Calculated properties

C12H18Cd2Cl4N6Te2 (P-1) was studied in r2SCAN+D3(BJ), where its calculated lowest direct bandgap equals 2.160 eV.
monoclinic ordered Zr0.25Ti0.75O2 (Pm) (+2.4% uniaxial strain along [010]) was studied in SG4, where its calculated lowest direct bandgap equals 2.548 eV.
monoclinic C20H12F2N4O4 (C2/c) (+1.5% biaxial strain in the (100) plane, other dimensions held) was studied in HSE06+D3(BJ), where its calculated lowest direct bandgap equals 2.537 eV.
Within GW (G₀W₀@PBEsol), cubic hafnium oxide HfO2 (Pa-3) (on the lattice of PtO2) is found to have a calculated lowest direct bandgap of 6.568 eV and a median optical transition energy of 11.74 eV. In the lab, unstrained HfO2 (monoclinic, P21/c) shows a smallest direct gap of 5.61 eV (powder, 300 K, diffuse reflectance).
Within WC, monoclinic TiMg8Si3O16 (Pm) is found to have a calculated lowest direct bandgap of 4.628 eV.
Within TASK, tetragonal barium cadmium fluoride Ba2CdF6 (I4/mmm) (on the lattice of Ba2MgF6) is found to have a calculated lowest direct bandgap of 7.909 eV.
Within GW (G₀W₀@HSE06), tetragonal CBr4 (I-42m) is found to have a calculated lowest direct bandgap of 6.305 eV and a median optical transition energy of 13.21 eV.
hexagonal lanthanum fluoride LaF3 (P63/m) was studied in hybrid DFT (HSE06), where its calculated lowest direct bandgap equals 9.964 eV. Measurements on LaF3 (P-3c1) find a band gap of 10.0 eV (approximate).
trigonal ZrTi2S2Se4 (P3m1) was studied in HSE06+D3(BJ), where its calculated lowest direct bandgap equals 1.292 eV.
Within vdW-DF3-opt1, Hf4SnS7Se3 (P3m1) (+0.8% uniaxial strain along [11-20]) is found to have a calculated lowest direct bandgap of 1.248 eV.
Within hybrid DFT (HSE06), monoclinic rubidium strontium tin sulfide Rb2SrSn2S4 (C2/m) is found to have a calculated lowest direct bandgap of 1.474 eV.
rhombohedral lanthanum zinc platinum oxide La2ZnPtO6 (R-3) was studied in vdW-DF-cx, where its calculated lowest direct bandgap equals 1.840 eV.
ScIn3S6 (R-3) (+1% biaxial strain in the (10-10) plane) was studied in hybrid DFT (HSE06), where its calculated lowest direct bandgap equals 2.102 eV.
rhombohedral GaZnAsS (R3m) was studied in r2SCANh, where its calculated lowest direct bandgap equals 1.940 eV.
trigonal SnTiS2Se2 (P-3m1) was studied in hybrid DFT (HSE06), where its calculated lowest direct bandgap equals 0.678 eV.
Within hybrid DFT (HSE06), Ca2PtO4 (Cmmm) is found to have a calculated lowest direct bandgap of 3.477 eV.
Within DD-PBE0, beta-acetonitrile (C2H3N) (Cmc21) is found to have a calculated lowest direct bandgap of 10.98 eV.
Within r2SCAN+D3(BJ)-ATM+SOC, Zr4Pt4SnGeSi2 (Pm) (+1.2% uniaxial strain along [001]) is found to have a calculated lowest direct bandgap of 1.135 eV.
Within PBEsol0, cubic sodium silver hafnium telluride NaAg3HfTe4 (P-43m) is found to have a calculated lowest direct bandgap of 3.571 eV.
Within MGGAC, triclinic C12H7NO3 (P-1) is found to have a calculated lowest direct bandgap of 2.467 eV.
Within LC-ωPBE, rhombohedral ordered Ge1.5Si1.5N4 (R3) (-1.5% uniaxial strain along [0001]) is found to have a calculated lowest direct bandgap of 10.71 eV.
hexagonal radium oxide RaO (P63/mmc) was studied in DFT-PBEsol, where its calculated lowest direct bandgap equals 2.181 eV.
trigonal ordered Al0.5In0.5SiO3 (P312) was studied in HSE06+D3, where its calculated lowest direct bandgap equals 2.050 eV.
monoclinic K2Na4I5Cl (C2/m) (on the lattice of Na4Ag2I5Cl) was studied in HSE12, where its calculated lowest direct bandgap equals 5.048 eV.